First-principles data

Within DFT (PBEsol), orthorhombic Hf2SiN (Immm, #71) (remark: without LO-TO splitting) is found to have a highest optical phonon frequency at Γ of 577 cm^-1.
Within r2SCAN+D3(BJ), LaFCl2 (P63/mmc) (remark: without LO-TO splitting) is found to have a highest optical phonon frequency at Γ of 339 cm^-1.
tetragonal Rb2ZnSnTe4 (I-42m, #121) was studied in PET-OMAD-S (machine-learned potential) (remark: without LO-TO splitting), where its highest optical phonon frequency at Γ equals 196 cm^-1.
tetragonal K3In2Br5 (I4/mmm, #139) was studied in CAM-B3LYP (remark: without LO-TO splitting), where its highest optical phonon frequency at Γ equals 135 cm^-1.
orthorhombic trilead tetraoxide (Pb3O4) (Pbam, #55) (+1.5% biaxial strain in the (100) plane, other dimensions held) was studied in DFT (PBEsol) (remark: without LO-TO splitting), where its highest optical phonon frequency at Γ equals 484 cm^-1. In the lab, unstrained Pb3O4 (minium, P42/mbc) shows a highest zone-centre phonon of 548 cm⁻¹ (powder, 295 K, micro-Raman).
orthorhombic HfSi2GeO8 (Cmm2, #35) (at 4.5 GPa) was studied in r2SCAN meta-GGA (remark: without LO-TO splitting), where its highest optical phonon frequency at Γ equals 930 cm^-1.
tetragonal LaRu2Ge2 (I4/mmm, #139) (on the lattice of LaCo2Ge2) was studied in r2SCAN meta-GGA (remark: without LO-TO splitting), where its highest optical phonon frequency at Γ equals 309 cm^-1.
Within PET-OMat-S (machine-learned potential), rock salt magnesium selenide (remark: without LO-TO splitting) is found to have a highest optical phonon frequency at Γ of 178 cm^-1.